DFT results

We ran MACE-MPA-0+D3(BJ) (machine-learned potential) on K2NaGeOF5 (I4mm) (+2.25% biaxial strain in the (110) plane) and found that its average volume per atom is 14.9 Å³/atom.

We ran r2SCAN on Fr2PtF6 (Fm-3m) and found that its median of the energy distribution of optical transitions is 12.39 eV.

When Al7P2As3Bi2 (R3m) is calculated with MS0 (remark: doubtful: the gap is so narrow that the bands may be crossed or inverted), the theoretical minimum direct band gap is 0.403 eV.

We ran r2SCAN on the cesium potassium cadmium arsenide CsKCd2As2 (P3m1) and found that its density is 4.236 g/cc, its mean nearest-neighbour distance is 2.944 Å, its lattice constant a is 4.558 Å, its c is 11.91 Å and its average Cd-site bond length (3 nearest neighbors) is 2.649 Å.

When the Sc-Zn-Al-Sn compound ScZnAlSn (Pmmm) is calculated with r2SCAN, the average volume per atom is 18.6 Å³/atom.

We ran rVV10 on C6H2Cl2O4 (P21/c) and found that its average volume per atom is 12.1 Å³/atom. In the lab, it shows a volume of 12.31 Å³/atom (100 K, diffraction).

We ran mBEEF on the manganese rhodium antimonide Mn2Rh3Sb (P-3m1) and found that its average DOS within approximately ±0.2 eV of the Fermi level is 0.283 states/eV per atom, its electron spin polarization in an energy window around EF is 69.06 % and its largest single-site spin moment (m_max) is 4.039 μB.

We ran HSE06+BSE on HgN4H8Cl2 (C2/m) (on the lattice of ZnN4H8Cl2) and found that its binding energy Eb of the lowest-energy direct exciton is 0.696 eV, its reflectance at 589 nm is 10.53 % and its refractive index at 589 nm is 1.961.

We ran r2SCAN+SOC on the tantalum antimonide Ta8Sb (I4/mmm) and found that its average DOS within approximately ±0.2 eV of the Fermi level is 0.942 states/eV per atom.

We ran r2SCAN on the calcium scandium oxide CaSc2O4 (Pnma) (+5.4% shear strain between [100] and [010]) and found that its mean nearest-neighbour distance is 2.132 Å, its shortest Sc nearest-neighbour distance is 2.059 Å and its distance from Sc to its farthest first-shell neighbor is 2.188 Å.

When the Pd-Cd compound Pd3Cd (P63/mmc) is calculated with PBEsol, the ΔEf is -0.23 eV per atom.

When the La-Ru-Sn compound La3RuSn (Pm-3m) (at 2 GPa) is calculated with HSE12s, the average DOS within approximately ±0.2 eV of the Fermi level is 0.406 states/eV per atom.